Calculated properties

## strontium calcium phosphide SrCa2P2 (space group P-3m1, trigonal)
DD-r2SCANH results
computed energy gap: 2.69 eV

## potassium silver fluoride KAgF6 (space group R-3m, rhombohedral), at a pressure of 1.5 GPa
HSE06 results
computed energy gap: 3.35 eV

## calcium scandium oxide CaSc2O4 (space group Cmcm, orthorhombic)
r2SCAN+D3(BJ) results
computed energy gap: 3.30 eV

## barium tantalum oxide BaTa2O6 (space group P-31m, trigonal)
r2SCAN results
computed energy gap: 4.80 eV
observed: BaTa2O6 (orthorhombic): band gap 4.1 eV

## silver phosphide AgP2 (space group P2_1/c, monoclinic), +1% (100) biaxial strain
GW (G₀W₀@r2SCAN) results
computed energy gap: 1.14 eV

## ordered Sc0.2Al0.8N (space group I4/m, tetragonal)
mBJ results
computed energy gap: 3.30 eV
observed: Sc0.2Al0.8N (wurtzite, P63mc): band gap 5.4 eV (film, optical absorption)

## titanium mercury chloride Ti2HgCl4 (space group C2/m, monoclinic)
MGGAC results
computed energy gap: 0.00 eV

## MgPb2Ge2S5 (space group R3m)
HSE06 results
computed energy gap: 0.68 eV

## K2NiF4-type Ba2SnO4, +4.5% uniaxial deformation along [100]
GW (G₀W₀@HSE06) results
computed energy gap: 4.79 eV

## Ta4GaSi (space group I422)
r2SCAN results
computed energy gap: 0.00 eV

## Ti4GaGeN2 (space group P-6m2)
PBEsol+DMFT results
computed energy gap: 0.00 eV

## magnesium lead tin selenide MgPb2Sn2Se5 (space group R3m, rhombohedral)
HSE06 results
computed energy gap: 0.29 eV